DFT results

Measurements on BiYO3 (defective fluorite-type cubic, Fm-3m) find a smallest direct gap of 3.6 eV (film, spectroscopic ellipsometry and optical transmission). HSE06 predicts that BiYO3 (R3c) has a calculated Eg (direct) of 4.52 eV. Measurements on Ti3Sr4O10 (I4/mmm) find a band gap of 3.39 eV (film, 49.3 nm, in the basal plane, ellipsometry and reflectivity). HSE06 gives Ti3Sr4O10 (I4/mmm) a calculated Eg (direct) of 3.72 eV and a calculated SOC-corrected band gap of 3.38 eV. In experiments on Sr2MgB2O6 (C2/m), the optical gap is 7.21 eV (single crystal, UV cut-off edge in transmission). HSE06 predicts that Sr2MgB2O6 (C2/m) has a calculated Eg (direct) of 6.59 eV. As measured, CrCdO4 (Cmcm) has a density of 4.5 g/cm³ (orthorhombic, 298 K). HSE06+D3 gives CrCdO4 (Cmcm) a calculated Eg (direct) of 3.68 eV, a density ρ of 4.51 g/cm^3 and an energy relative to the most stable decomposition products of -5 meV per atom. HSE06 predicts that LiCaAs (Pnma) has a calculated Eg (direct) of 1.80 eV and a calculated SOC-corrected band gap of 1.74 eV. HSE06 predicts that NiTeO4 (P21/c) has a calculated Eg (direct) of 2.58 eV. HSE06 gives MgZnS2 (I-42d) a calculated Eg (direct) of 3.89 eV, a density ρ of 2.99 g/cm^3 and an energy relative to the most stable decomposition products of 19 meV per atom. HSE06 gives Cu2CdSnTeS3 (Cm) a calculated Eg (direct) of 0.95 eV, a density ρ of 5.13 g/cm^3 and an energy relative to the most stable decomposition products of 26 meV per atom.